Computed values

crystal; symmetry; system; expt.; method; remark; result
CsBe2I5; C2, no. 5; -; -; AM05; -; electron effective mass m* 0.44 m_e
MoRh6Sn; P4/mmm, no. 123; (001) biaxial strain, ε = -2%; -; PBEsol+DMFT; -; "long-time d-shell moment in the paramagnet (maximum over sites) 0.077 μB; max. instantaneous d moment 1.772 μB; quasiparticle mass enhancement 1/Z 1.150"
Ni3AgCu2Al2; Pmmm, no. 47; lattice parameters set to Pt3AgCu2Al2 values; -; r2SCAN; -; "mean NN distance 2.607 Å; mean bond length between the Ni site and its 12 nearest neighbours 2.693 Å"
C10H34N4Na2O22P4; P-1, no. 2; -; volume = 8.98 Å³/atom (193 K, diffraction); HSE06+D3; doubtful: the cell isn't fully relaxed; atomic volume 9 A^3/atom
LiLu2NbO6; P21/c, no. 14; (010) biaxial strain, ε = -0.8%; -; HSE06; -; "calculated direct band gap 5.301 eV; E_strained − E_unstrained 0.782 meV per atom; mean biaxial stress (tension positive) -1.338 GPa"
Ga2BAs3; Cmc21, no. 36; -; -; r2SCAN; -; atomic volume 19 A^3/atom
chalcopyrite CuAlSe2; I-42d; -; band gap = 2.7 eV (chalcopyrite, direct); HSE06; -; calculated direct band gap 2.300 eV
Hf2Sn3S6Se4; P3m1, no. 156; pressurized to 2 GPa; -; r2SCAN+D3(BJ); -; atomic volume 23 A^3/atom
Mg2InSbO6; R3, no. 146; [0001] axis strained uniaxially by +2%; -; sX-LDA; -; calculated energy gap 3.7 eV
Sn2MgO3; Pmn21, no. 31; (001) biaxial strain, ε = -1%; -; r2SCAN; -; "strong optical absorption onset E_onset at 10 μm⁻¹ 1.993 eV; reflectivity at 589 nm 25.75 %; optical constant n at 589 nm 2.882; extinction coefficient at 589 nm 0.674; optical constant n at 193 nm 1.746; extinction coefficient at 193 nm 0.980"
La2TeS; R-3m, no. 166; -; -; PET-OMat-S (machine-learned potential); -; "G_VRH 28.20 GPa; isotropic Young's modulus in the Voigt–Reuss–Hill (VRH) scheme 73.54 GPa; C11 97.07 GPa; C12 36.90 GPa; C13 51.97 GPa; C33 86.37 GPa"
La2NiSn; Pnma; -; -; r2SCAN; -; DOS near E_F (about ±0.4 eV) 0.692 states/eV per atom